Mg2Cd2S3Se (No. 156); r2SCAN; orientationally averaged effective hole mass (harmonic average): 0.502 mₑ
w-BN; B3LYP; calculated direct gap E_g,dir: 10.47 eV; vs measured: BN (hexagonal layered, P63/mmc): smallest direct gap 6.36 eV (film, 300 K, photocurrent excitation spectroscopy)
NaKZnS2 (No. 156); PET-OMat-S (machine-learned potential); lowest optical phonon frequency at Γ (imaginary shown as negative): -116.7 cm-1
SiGe (No. 115); PBEsol; lowest optical phonon frequency at Γ (imaginary shown as negative): 78.68 cm-1; directionally averaged lattice thermal conductivity κ_L at 300 K: 35.47 W/m·K; κ_L (⊥ c, 300 K): 39.76 W/m·K; lattice thermal conductivity parallel to c (300 K): 26.88 W/m·K; mean phonon thermal conductivity κ_ph at 300 K, excluding phonon-isotope scattering: 39.59 W/m·K
CaAu3Ga2 (No. 65); r2SCAN; volume: 19 Å3/atom
CuSe (Pmmn); rVV10; lowest optical phonon frequency at Γ (imaginary shown as negative): 42.64 cm-1
Ca2Co3Au (No. 166), +2% biaxial strain in the (10-10) plane, other dimensions held; PBEsol; calculated E_g: 0.0 eV
InAlB2Sb2P2 (No. 25); PBEsol (remark: doubtful: the cell and its end members may not have kept one structure); ΔH_mix relative to InAlB2P4 (Pmm2) and InAlB2Sb4 (Pmm2): 12.25 meV atom⁻¹
InAl3P2As2 (No. 160), at 6 GPa; r2SCAN; volume: 21 Å3/atom
RuO4 (No. 121), at 3 GPa; vdW-DF3-opt2; lowest optical phonon frequency at Γ (imaginary shown as negative): 136.9 cm-1
TaMoS4 (P1); r2SCAN+D3(BJ); volume: 19 Å3/atom
TiAg5 (P4/mmm); r2SCAN; D_calc: 9.477 g/cm³; average distance from each atom to its closest neighbor: 2.885 angstrom; cell parameter a: 2.885 angstrom; c lattice constant: 12.36 angstrom; average of the 12 shortest interatomic distances from the Ti site: 2.886 angstrom
Hf4Si3Ge (No. 25); PBEsol; formation energy: -0.5 eV per atom
WRu4Al3 (I4/mmm), -2.25% uniaxial strain along [100]; r2SCAN; lowest optical phonon frequency at Γ (imaginary shown as negative): 139.8 cm-1
Pd2CuAl4 (No. 123); MS2 (remark: doubtful: it includes the strain energy of another functional's geometry); formation energy: -0.6 eV per atom
Al3GaO6 (No. 7); PBEsol; lowest optical phonon frequency at Γ (imaginary shown as negative): 164.2 cm-1; average high-frequency dielectric constant: 3.736; zero-frequency electronic refractive index (directional average): 1.933